[DFT-r2SCAN] AlGaInAs3 [P3m1, trigonal], Si_{Ga}, 1 in 4: unit-cell parameter a = 4.125 Å, unit cell dimension c = 10.05 Å, ⟨d⟩ from the doped site to its 4 NNs = 2.433 Å, atomic volume change ΔΩ/Ω_0 = 0.324 %
[DFT-PBEsol] ordered In0.625Al0.375P0.5As0.5 [P1, triclinic], Sn_{In} (site 2 of 5), 1 in 10: unit-cell parameter a = 4.118 Å, lattice constant b = 9.197 Å, unit cell dimension c = 10.93 Å, ⟨d⟩ from the doped site to its 4 NNs = 2.598 Å, atomic volume change ΔΩ/Ω_0 = 0.422 %
[rev-vdW-DF2] WTaTe4 [P-6m2, hexagonal], Sb_{Te} (next to 3 Ta), 25% Sb: unit-cell parameter a = 3.464 Å, unit cell dimension c = 15.15 Å, ⟨d⟩ from the doped site to its 3 NNs = 2.977 Å, atomic volume change ΔΩ/Ω_0 = -0.890 %
[rev-vdW-DF2] Ge2InSbSe5 [P3m1, trigonal]: unit-cell parameter a = 3.986 Å, unit cell dimension c = 16.37 Å
[DFT-PBE] ReSTe [F-43m]: unit-cell parameter a = 10.19 Å, D_calc = 8.679 g/cm³, average nearest-neighbour interatomic distance = 2.509 Å, shortest nearest-neighbor distance = 2.344 Å [observed: a = 10.044 Å (296 K, diffraction)]
[DFT-PBEsol] chalcopyrite CuInSe2 [I-42d], Pb substituting for In, 1 in 8: unit-cell parameter a = 5.790 Å, unit cell dimension c = 11.67 Å, ⟨d⟩ from the doped site to its 4 NNs = 2.811 Å, atomic volume change ΔΩ/Ω_0 = 1.301 %
[DFT-r2SCAN] ZnTh2 [I4/mcm, tetragonal]: unit-cell parameter a = 7.637 Å, unit cell dimension c = 5.537 Å, D_calc = 10.89 g/cm³, average nearest-neighbour interatomic distance = 3.051 Å, average distance from Th to its 15 nearest neighbors = 3.598 Å [observed: a = 7.6 Å]
[DFT-PBE] CdZnSnO4 [Pmc21], N substituting for O (site 1 of 4), 12.5% N: unit-cell parameter a = 3.288 Å, lattice constant b = 5.307 Å, unit cell dimension c = 10.99 Å, ⟨d⟩ from the doped site to its 3 NNs = 2.170 Å, atomic volume change ΔΩ/Ω_0 = 1.709 %